Formula; Symmetry; System; observed; Theory; Result
alpha-CF4; C2/c; under biaxial strain of +1.5% in the (001) plane; -; r²SCAN+rVV10; theoretical smallest direct gap 10.51 eV
XeC2O4F2; C2/m; -4.5% biaxial strain in the (100) plane, other dimensions held; -; HSE06+D3(BJ); "theoretical smallest direct gap 5.467 eV; mean in-plane stress, positive in tension -1.014 GPa"
Zn6S5Te; R3; -; -; HSE06; theoretical smallest direct gap 2.854 eV
Pb2GeSiP4; I-4; -; -; LAK; theoretical smallest direct gap 0.730 eV
GaAgS2; R-3m; using the AgInS2 cell parameters; unstrained GaAgS2 (chalcopyrite, I-42d): band gap = 2.6 eV (direct, approximate); HSE06; theoretical smallest direct gap 0.942 eV
Rh3CoP4S4; R3; -; -; LDA; theoretical smallest direct gap 1.344 eV
LuSr2AsO6; C2/m; -; -; HSEsol; theoretical smallest direct gap 5.404 eV
GeSe3; P21/m; -; -; HSEsol; theoretical smallest direct gap 0.390 eV
Al2In2STe3; P3m1; under biaxial strain of +1% in the (0001) plane; -; N12; theoretical smallest direct gap 0.501 eV
AlGaZnS4; I-4; at a pressure of 0.5 GPa; -; GLLB-SC; theoretical smallest direct gap 4.865 eV
C2Cl4N3P; Cmcm; at a pressure of 1.5 GPa; -; r²SCAN+D4; theoretical smallest direct gap 3.850 eV
In3Sc4N7; I4mm; -; -; TPSS; theoretical smallest direct gap 0.411 eV
epsilon-InSe; P-6m2; +1.2% strain applied along the [11-20] axis; unstrained InSe (P-6m2): band gap = 1.31 eV (4 K, near-band-edge photoluminescence peak); SCAN; theoretical smallest direct gap 0.648 eV
InSbF6; C2/m; +3% uniaxial strain along [100]; -; HSE06; "theoretical smallest direct gap 4.757 eV; hole mass (harmonic mean over directions) 0.976 m_e; energy relative to the unstrained cell -0.017 meV/atom; uniaxial stress, positive in tension 0.784 GPa"
In4TeSe2S; P3m1; -; -; r²SCAN+D3(BJ); theoretical smallest direct gap 0.686 eV
SnMg6O8; Fm-3m; -; -; HSE06; theoretical smallest direct gap 5.612 eV
AlCuSSe; I212121; +3% biaxial strain parallel to (010), zero out-of-plane strain; -; r2SCAN; theoretical smallest direct gap 1.578 eV
Li5NI2; Immm; using the Li5NBr2 cell parameters; -; TASK; theoretical smallest direct gap 3.467 eV
SnNa2S2Te; Imm2; -; -; HSE06; theoretical smallest direct gap 2.457 eV
Ti4ZrS10; P-3m1; on the lattice of Ti4ZrSe10; -; r²SCAN+rVV10; theoretical smallest direct gap 0.738 eV
GaCd2AgS4; Pmn21; -4.5% biaxial strain parallel to (001), zero out-of-plane strain; unstrained GaCd2AgS4 (Pmn21): band gap = 2.15 eV (300 K); r2SCAN; theoretical smallest direct gap 1.685 eV
ordered InSe0.5S0.5; P-6m2; under biaxial strain of +1% in the (0001) plane; -; B3LYP; theoretical smallest direct gap 1.408 eV
C23H11F5O2S2; P-1; -; -; DD-r²SCANH; theoretical smallest direct gap 2.998 eV
Pt2HfS2Se4; Cm; -; -; TASK; theoretical smallest direct gap 1.334 eV
rhombohedral Se; R-3; at a pressure of 1.5 GPa; Se (P3221) at ambient pressure: smallest direct gap = 1.95 eV (at an unstated temperature); vdW-DF3-opt2; theoretical smallest direct gap 0.849 eV
Ba2SbBr; R-3m; using the Ba2BiBr cell parameters; -; PBEsol; theoretical smallest direct gap 0.948 eV
ZnCd5Se3Te3; P3m1; -; -; MS1; theoretical smallest direct gap 0.558 eV
GeSb4S7; P-3m1; -; -; PBEsol; theoretical smallest direct gap 0.363 eV
In2Al2P3Sb; R3m; -; -; HSE06; theoretical smallest direct gap 0.296 eV
Y3ScO6; R3; +0.8% uniaxial strain along [0001]; -; LDA; theoretical smallest direct gap 4.575 eV
laurite (RuS2); -; -; smallest direct gap = 1.85 eV; TPSS; theoretical smallest direct gap 1.066 eV
MgCdAgInS4; Cm; -; -; LDA (VWN); theoretical smallest direct gap 0.280 eV